DFT results

KLiMg2Bi2 in P4/nmm was studied in HSEsol, where its cell volume per atom equals 29.1 Å³/atom. Within r2SCAN meta-GGA, HfTaFe4 in F-43m is found to have a mass per unit volume of 11.59 g/cc, an E_compound − E_competing phases of 11 meV atom⁻¹, an energy of cohesion of 5.65 eV atom⁻¹ and a density of states at the Fermi level of 0.57 per eV per atom. Within r2SCAN meta-GGA, IrCuBa3O6 in C2/c is found to have a site magnetic moment (max.) of 0.59 μB, a spontaneous magnetization of 0.00 T and an E(lowest non-FM order) − E(FM) of -2 meV per magnetic atom. MnSnO4 in I41md was studied in derived from a Pourbaix diagram (r2SCAN+rVV10, with tabulated energies of ions and oxides), where its max. ΔG_pbx per Mn atom (pH 0, 1.23 to 1.8 V) equals 1.08 eV. Within r2SCAN meta-GGA, Na2S2O8 in P-1 is found to have a calculated VBM–CBM gap of 4.61 eV. Within r2SCAN meta-GGA, Tc3P in Pnma is found to have a magnetic moment per atom of 0.00 μ_B/atom. Within DFT-LDA, HgTe in F-43m is found to have a mass per unit volume of 8.18 g/cc and a density of states at the Fermi level of 0.01 per eV per atom. When it is measured, the density is 8.12 g/cm³ (zincblende, 300 K). CeNiP in P63/mmc was studied in r2SCAN meta-GGA, where its formation enthalpy equals -1.27 eV atom⁻¹. Within r2SCAN meta-GGA, AlB2-type VB2 in P6/mmm is found to have a mass per unit volume of 5.18 g/cc, an E_compound − E_competing phases of -68 meV atom⁻¹, an energy of cohesion of 6.46 eV atom⁻¹ and a density of states at the Fermi level of 0.39 per eV per atom. Experimentally, VB2 (P6/mmm) has a density of 5.07 g/cm³ (hexagonal, theoretical (X-ray) density) and a cohesive energy of 438.2 kcal/mol (derived from formation enthalpy at 298 K). Ru2EuGe2 in I4/mmm was studied in r2SCAN meta-GGA, where its compression modulus equals 107 GPa. Within r2SCAN meta-GGA, GaCuPdSc in F-43m is found to have a mass per unit volume of 7.73 g/cc, an energy of cohesion of 4.33 eV atom⁻¹ and a density of states at the Fermi level of 0.478 per eV per atom. EuCs2I4 in I4/mmm was studied in r2SCAN meta-GGA, where its formation enthalpy equals -1.82 eV atom⁻¹. Ir5VBaP2 in P4/mmm was studied in r2SCAN meta-GGA, where its formation enthalpy equals -0.81 eV atom⁻¹. Within r2SCAN meta-GGA, IrY2LuLa6 in Cmcm is found to have a mass per unit volume of 6.68 g/cc, an energy of cohesion of 4.52 eV atom⁻¹ and a density of states at the Fermi level of 1.31 per eV per atom. Within GGA-PBE, Ga5Y3 in Cmcm is found to have a formation enthalpy of -0.67 eV atom⁻¹. Sn3ZnCa5 in P63/mcm was studied in r2SCAN meta-GGA, where its magnetic moment per atom equals 0.00 μ_B/atom. CoO2H in Pnnm was studied in r2SCAN meta-GGA, where its formation enthalpy equals -1.24 eV atom⁻¹. Within HSE06 hybrid DFT, PdRbF3 in R-3m is found to have a site magnetic moment (max.) of 1.50 μB and a spontaneous magnetization of 0.26 T. TiCoSb2O6 in I-42d was studied in r2SCAN+U, where its site magnetic moment (max.) equals 2.55 μB, its spontaneous magnetization equals 0.00 T and its E(lowest non-FM order) − E(FM) equals -7 meV per magnetic atom. TiMg2H6 in I4/mmm was studied in r2SCAN meta-GGA, where its site magnetic moment (max.) equals 0.53 μB, its spontaneous magnetization equals 0.00 T, its absolute spin polarisation at the Fermi level equals 0.0 % and its E(lowest non-FM order) − E(FM) equals -94.7 meV per magnetic atom. Within HSE06 hybrid DFT, DySiS3 in R-3 (remark: 4f levels left out) is found to have a calculated minimum direct energy gap of 2.20 eV. FeKCl3 in Pnma was studied in GGA-PBE, where its mass per unit volume equals 2.70 g/cc, its E_compound − E_competing phases equals 41 meV atom⁻¹ and its energy of cohesion equals 3.27 eV atom⁻¹. Within r2SCAN meta-GGA, Cs2ScReC6N6 in Fm-3m (treated as non-magnetic) is found to have a cell volume per atom of 19.5 Å³/atom. Within HSE06 hybrid DFT, Gd2S3 in Pnma is found to have a site magnetic moment (max.) of 7.00 μB and an E(lowest non-FM order) − E(FM) of -1 meV per magnetic atom. Within RPBE, NaK2IF2 in P4/mmm (compare: mixture) is found to have a RPBE band gap of 3.90 eV. Within HSE06 hybrid DFT, TiLaCsO4 in P21 is found to have a calculated minimum direct energy gap of 5.46 eV, a mass per unit volume of 4.15 g/cc and an E_compound − E_competing phases of 52 meV atom⁻¹. V3Cr2Al2C3 in R-3m (no spin) was studied in r2SCAN meta-GGA, where its cell volume per atom equals 10.9 Å³/atom. RuZr4B2As in I4/mcm was studied in r2SCAN meta-GGA, where its cell volume per atom equals 15.8 Å³/atom. Within r2SCAN+rVV10, VCuSe2 in I-42d is found to have a formation enthalpy of -0.56 eV atom⁻¹. Within r2SCAN+U, GaSc2FeO6 in P-6m2 is found to have a magnetic moment per atom of 0.00 μ_B/atom. Within r2SCAN meta-GGA, HfMgO3 in R-3 is found to have a formation enthalpy of -3.41 eV atom⁻¹. Within r2SCAN+rVV10, Ag4Cs3C16Cl7 in Pm is found to have a rigidity modulus of 36 GPa and a modulus of elasticity of 90 GPa.